Computed values

Within DFT-PBE, Ti2NbMoSi8 (Pmm2, #25) is found to have a density of 4.858 g/cm^3, a mean nearest-neighbour distance of 2.509 Å, a lattice constant a of 3.531 Å, a unit-cell parameter b of 3.572 Å, a c of 13.80 Å and a mean distance d_avg of the 10 nearest atoms from the Mo site of 2.689 Å.
LiInTaP3 (Ama2, #40) was studied in DFT-PBEsol, where its density equals 4.982 g/cm^3, its mean nearest-neighbour distance equals 2.445 Å, its lattice constant a equals 4.911 Å, its unit-cell parameter b equals 7.164 Å, its c equals 14.99 Å and its mean distance d_avg of the 5 nearest atoms from the In site equals 2.643 Å.
Y2Ga3N5 (Immm) was studied in DFT-PBEsol, where its density equals 6.539 g/cm^3, its mean nearest-neighbour distance equals 2.172 Å, its lattice constant a equals 3.166 Å, its unit-cell parameter b equals 4.660 Å, its c equals 15.73 Å and its mean distance d_avg of the 6 nearest atoms from the Ga site equals 2.230 Å.
Experimentally, MgF2 (P42/mnm) has a density of 3.13 g/cm³ (given as specific gravity). Within PBE+D3(BJ), magnesium fluoride (R-3m, #166) is found to have a density of 3.024 g/cm^3, a mean nearest-neighbour distance of 2.021 Å, a lattice constant a of 3.118 Å, a c of 12.19 Å and a mean distance d_avg of the 3 nearest atoms from the F site of 2.021 Å.
When SiO2 (P42/mnm) is measured, the density is 4.28 g/cm³ (stishovite, 298 K, crystallographic) and a = 4.18, c = 2.667 Å (stishovite). Within DFT (LDA), stishovite (silica) (P42/mnm, #136) is found to have a density of 4.372 g/cm^3, a mean nearest-neighbour distance of 1.750 Å, a lattice constant a of 4.146 Å, a c of 2.656 Å and a min. NN distance for Si of 1.750 Å.
When MgSe (P63mc) is measured, a = 4.145, c = 6.723 Å (hexagonal). When MgSe (cubic) is measured, the density is 4.2 g/cm³. Within DFT-PBEsol, wurtzite magnesium selenide is found to have a density of 3.279 g/cm^3, a mean nearest-neighbour distance of 2.569 Å, a lattice constant a of 4.220 Å, a c of 6.783 Å and a mean distance d_avg of the 4 nearest atoms from the Mg site of 2.571 Å.
Within DFT-PBEsol, Y2GaAlN4 (Imma, #74) (Imma ordered phase, 46% dissimilar pairs) is found to have a density of 5.939 g/cm^3, a mean nearest-neighbour distance of 2.211 Å, a lattice constant a of 6.359 Å, a unit-cell parameter b of 6.415 Å and a c of 9.062 Å.
Experimentally, Mn4C (Pm-3m) has a = 3.873 Å (X-ray powder diffraction). Within DFT-PBE, perovskite-type Mn4C (remark: doubtful) is found to have a density of 7.169 g/cm^3, a mean nearest-neighbour distance of 2.042 Å, a lattice constant a of 3.772 Å and a mean distance d_avg of the 6 nearest atoms from the C site of 1.886 Å.
Within DFT (LDA), Ta2V2C3Si (R3m) is found to have a density of 9.851 g/cm^3, a mean nearest-neighbour distance of 2.156 Å, a lattice constant a of 3.002 Å, a c of 34.20 Å and an average first-shell bond length around the V site of 2.058 Å.
Cs4HgNi3F12 (R-3m, #166) was studied in DFT-r2SCAN, where its density equals 5.548 g/cm^3, its mean nearest-neighbour distance equals 2.239 Å, its lattice constant a equals 6.248 Å, its c equals 30.18 Å and its mean distance d_avg of the 6 nearest atoms from the Hg site equals 2.320 Å.
Within DFT-PBE, CaBiI (Fmmm) is found to have a density of 6.005 g/cm^3, a mean nearest-neighbour distance of 3.153 Å, a lattice constant a of 7.183 Å, a unit-cell parameter b of 9.675 Å, a c of 11.97 Å and an average first-shell bond length around the Bi site of 3.101 Å.
Experiment gives Mn3Ge (Pm-3m) a = 3.802 Å (powder, X-ray Rietveld refinement). Within DFT-PBEsol, Mn3Ge (Pm-3m, #221) is found to have a density of 8.427 g/cm^3, a mean nearest-neighbour distance of 2.548 Å, a lattice constant a of 3.603 Å and a mean distance d_avg of the 12 nearest atoms from the Mn site of 2.548 Å.
In experiments on BiTeI (P3m1), the density is 6.91 g/cm³. Within PBE+D3(BJ), bismuth telluroiodide (P21/c, #14) is found to have a density of 6.719 g/cm^3, a mean nearest-neighbour distance of 3.003 Å, a lattice constant a of 7.394 Å, a unit-cell parameter b of 8.708 Å, a c of 7.619 Å and an interaxial angle β in the conventional cell of 110.9 degrees.
As measured, Li2O (Fm-3m) has a density of 2.013 g/cm³ (CaF2 type) and a = 4.611 Å (anti-fluorite, 298 K). Within DFT-PBE, antifluorite lithium oxide is found to have a density of 1.997 g/cm^3, a mean nearest-neighbour distance of 2.006 Å, a lattice constant a of 4.632 Å and a mean distance d_avg of the 8 nearest atoms from the O site of 2.006 Å.
When SiC (P63mc) is measured, the density is 3.2 g/cm³ (2H wurtzite, single crystal, X-ray density, X-ray diffraction) and a = 3.079, c = 5.053 Å (2H wurtzite, single crystal, X-ray diffraction). Within DFT-PBEsol, wurtzite silicon carbide (wurtzite starting geometry) is found to have a density of 3.214 g/cm^3, a mean nearest-neighbour distance of 1.884 Å, a lattice constant a of 3.078 Å, a c of 5.051 Å and a min. NN distance for Si of 1.884 Å.
IrCu2Ti (F-43m, #216) was studied in DFT-PBE, where its density equals 11.04 g/cm^3, its mean nearest-neighbour distance equals 2.617 Å, its lattice constant a equals 6.045 Å and its mean distance d_avg of the 8 nearest atoms from the Ir site equals 2.617 Å.
Ga3BAs4 (R3m, #160) was studied in DFT-PBEsol, where its density equals 5.288 g/cm^3, its mean nearest-neighbour distance equals 2.304 Å, its lattice constant a equals 3.853 Å, its c equals 38.07 Å and its mean distance d_avg of the 4 nearest atoms from the Ga site equals 2.408 Å.
Within DFT-PBEsol, MoNbN2 (P4/mmm, #123) is found to have a density of 8.833 g/cm^3, a mean nearest-neighbour distance of 2.159 Å, a lattice constant a of 3.073 Å, a c of 4.317 Å and a mean distance d_avg of the 6 nearest atoms from the Mo site of 2.168 Å.
Within DFT-PBEsol, SnCO4 (Cc, #9) is found to have a density of 4.493 g/cm^3, a mean nearest-neighbour distance of 1.488 Å, a lattice constant a of 7.970 Å, a unit-cell parameter b of 4.921 Å, a c of 7.729 Å and an interaxial angle β in the conventional cell of 108.3 degrees.
In experiments on LuGaO3 (phase not stated), the density is 8.8 g/cm³. LuGaO3 (R3c, #161) was studied in DFT (LDA), where its density equals 8.962 g/cm^3, its mean nearest-neighbour distance equals 1.974 Å, its lattice constant a equals 5.295 Å, its c equals 13.40 Å and its mean distance d_avg of the 6 nearest atoms from the Lu site equals 2.225 Å.
B2NP (P3m1, #156) was studied in DFT-PBE, where its density equals 3.125 g/cm^3, its mean nearest-neighbour distance equals 1.699 Å, its lattice constant a equals 2.897 Å, its c equals 4.871 Å and its average first-shell bond length around the B site equals 1.762 Å.
Within DFT-PBE, Ta2AsP (P-6m2, #187) (P-6m2 ordered phase, 62% dissimilar pairs) is found to have a density of 11.58 g/cm^3, a mean nearest-neighbour distance of 2.570 Å, a lattice constant a of 6.741 Å and a c of 6.819 Å.
Within DFT-PBEsol, RbOs2O6 (Fd-3m) (-3% uniaxial strain along [001]) is found to have a density of 7.236 g/cm^3, a mean nearest-neighbour distance of 2.032 Å, a minimum distance from Os to its nearest neighbors of 1.901 Å, a largest Os–ligand distance in the first coordination shell of 1.922 Å and an average transverse strain of 0.900 %.
LaTeCl (P63mc, #186) was studied in PBE+D3(BJ), where its density equals 5.104 g/cm^3, its mean nearest-neighbour distance equals 3.001 Å, its lattice constant a equals 4.750 Å, its c equals 10.06 Å and its mean distance d_avg of the 6 nearest atoms from the La site equals 3.060 Å.
Within DFT-r2SCAN, Cd7Si (P4/mmm, #123) is found to have a density of 7.962 g/cm^3, a mean nearest-neighbour distance of 3.087 Å, a lattice constant a of 4.389 Å, a c of 8.823 Å and a mean distance d_avg of the 12 nearest atoms from the Si site of 3.089 Å.
Experimentally, SnS (Fm-3m) has a = 5.8 Å (diffraction). Experimentally, SnS (orthorhombic, Pnma) has a density of 5.08 g/cm³. rock salt tin monosulfide (Fm-3m, #225) was studied in DFT-PBEsol, where its density equals 5.294 g/cm^3, its mean nearest-neighbour distance equals 2.870 Å, its lattice constant a equals 5.740 Å and its mean distance d_avg of the 6 nearest atoms from the S site equals 2.870 Å.
Within rev-vdW-DF2, Pb2SSe (P4/mmm, #123) is found to have a density of 7.807 g/cm^3, a mean nearest-neighbour distance of 3.033 Å, a lattice constant a of 4.292 Å, a c of 6.066 Å and a min. NN distance for Pb of 3.033 Å.
In experiments on SnO (tetragonal, P4/nmm), the density is 6.45 g/cm³ (298 K). Within PBE+D3(BJ), tin monoxide (Pmn21, #31) is found to have a density of 5.974 g/cm^3, a mean nearest-neighbour distance of 2.149 Å, a lattice constant a of 3.347 Å, a unit-cell parameter b of 5.715 Å and a min. NN distance for Sn of 2.149 Å.
HfZr3Se8 (Pmm2, #25) was studied in DFT-PBEsol, where its density equals 6.470 g/cm^3, its mean nearest-neighbour distance equals 2.664 Å, its lattice constant a equals 4.587 Å, its unit-cell parameter b equals 9.162 Å, its c equals 6.620 Å and its average first-shell bond length around the Se site equals 2.946 Å.
Pt3Ni4 (Cm) (spins alternating (010) planes) was studied in DFT-PBE, where its density equals 14.95 g/cm^3 and its mean nearest-neighbour distance equals 2.562 Å.
LuNaH2F2 (R3m, #160) was studied in PBE+D3(BJ), where its density equals 5.136 g/cm^3, its mean nearest-neighbour distance equals 2.184 Å, its lattice constant a equals 3.748 Å, its c equals 18.98 Å and its mean distance d_avg of the 3 nearest atoms from the Na site equals 2.398 Å.
In2Ga4AlAs7 (Imm2, #44) was studied in DFT-PBEsol, where its density equals 5.186 g/cm^3, its mean nearest-neighbour distance equals 2.496 Å, its lattice constant a equals 4.090 Å, its unit-cell parameter b equals 4.093 Å, its c equals 40.55 Å and its mean distance d_avg of the 4 nearest atoms from the As site equals 2.508 Å.